First-principles data

formula & symmetry & case & experiment & method & remark & result \\
\hline
PdF4 (100) surface & Fdd2, No. 43 & 13.8 Å thick film & - & DFT-PBEsol & - & surface energy 0.9 J/m2 \\
ScAuGa & P-6m2 & Si substituting for Ga, 1 in 12 & - & GAM & doubtful: it includes the strain energy of another functional's geometry & substitution energy 0.1 eV \\
Ga4InPAs4 (11-20) surface & R3m, No. 160 & 6.0 Å thick film & - & DFT-PBEsol & - & calculated smallest direct gap 0.539 eV \\
Ga7Te10 & R32, No. 155 & Li at the Ga position (site 2 of 3), substituted fraction x = 1/14 & - & DFT-PBEsol & - & substitution energy -0.8 eV \\
MAX-phase GaV2C & - & Co at the Ga position, substituted fraction x = 1/8 & - & DFT-r2SCAN & - & lattice constant a 2.909 Å; lattice constant c 12.78 Å; mean distance from the doped site to its 12 nearest neighbours 2.789 Å; change in volume per atom -0.623 % \\
Ba2Au4Ga3Sb & P-4m2 & Sn substituting for Sb, 1 in 4 & - & PET-MAD-S 1.6 (machine-learned potential) & - & substitution energy 0.1 eV \\
Bi2FeF8 & C2/m, No. 12 & - & - & DFT-PBEsol & without LO-TO splitting & top optical phonon 494 cm-1 \\
SnAg2CaS4 & I-42m, No. 121 & - & - & r2SCAN+D3(BJ)-ATM & - & mean electron mass 0.26 m_e \\
Fe2Y5 & C2/c, No. 15 & - & - & DFT-r2SCAN & - & lattice constant a 15.89 Å; lattice constant b 6.300 Å; lattice constant c 7.021 Å; density 5.295 g/cm³; mean distance to the nearest neighbour 2.690 Å; β of the conventional cell 96.86 ° \\
VMgO3 & Cmcm, No. 63 & Ta at the vanadium position, substituted fraction x = 1/6 & - & DFT (LDA) & doubtful: it includes the strain energy of another functional's geometry & substitution energy -0.2 eV \\
PbO & P63mc & Sb substituting for Pb (site 2 of 2), 1 in 16 & undoped PbO (tetragonal alpha-PbO, P4/nmm): band gap 1.9 eV (optical measurement) & DFT-HSE06 & - & calculated widest gap near the Fermi level 1.916 eV; calculated gap between filled and empty levels 0.000 eV \\
monoclinic Ag2CO3 & - & Ru at the Ag position, substituted fraction x = 1/12 & undoped Ag2CO3 (monoclinic, P21/m): band gap 2.5 eV & DFT-HSE06 & doubtful & calculated widest gap near the Fermi level 1.200 eV \\
SrPdSb & P-6m2 & - & - & DFT-HSE06 & doubtful: it includes the strain energy of another functional's geometry & energy of formation -1.1 eV/atom \\
Zn3CdTe4 (11-20) surface & R3m, No. 160 & 6.5 Å thick film & - & HISS & - & ionization energy 6.0 eV \\
V2AlTiC4 & P-1, No. 2 & neutral missing vanadium atom, supercell size: 32 atoms & - & mTASK & - & density of states within about 0.4 eV of the Fermi level 0.231 states/eV per atom \\
SC16 GaAs & - & Ca at the Ga position, substituted fraction x = 1/16 & - & optB88-vdW & doubtful: it includes the strain energy of another functional's geometry & substitution energy -1.1 eV \\
InPd3 (100) surface & Pmmn, No. 59 & 9.2 Å thick film & - & mBEEF & doubtful: it includes the strain energy of another functional's geometry & surface energy 1.1 J/m2 \\
GaV5Ge2 (101) surface & I4/mcm, No. 140 & 4.3 Å thick film & - & DFT-HSE06 & - & work function 4.3 eV \\
Ga2Ti2Hf & P4/mbm, No. 127 & Hg at the Ga position, Hg doping level: 25% & - & DFT-HSE06 & - & density of states within about 0.4 eV of the Fermi level 0.699 states/eV per atom \\
Co2Pd9Au & P4/mmm & - & - & DFT-PBEsol & - & density of states within about 0.4 eV of the Fermi level 1.294 states/eV per atom; spin polarisation near the Fermi level -49.08 %; largest spin moment on one atom 2.115 μB \\
Al3Ir (001) surface & Cmcm, No. 63 & 12.7 Å thick film & - & DFT-HSE06 & doubtful: it includes the strain energy of another functional's geometry & surface energy 2.0 J/m2 \\
Ni7Ca3Si2 & R-3m, No. 166 & - & - & DFT-PBEsol & - & calculated band gap 0.0 eV \\
Zr2O (11-20) surface & P-3m1, No. 164 & 8.2 Å thick film & - & SevenNet-l3i5 (machine-learned potential) & - & surface energy 0.9 J/m2 \\
cubic perovskite TiSrO3 & - & Au at the Ti position, Au doping level: 12.5% & - & TASK & doubtful & net spin moment of the cell 0.407 μB; largest spin moment on one atom 0.197 μB \\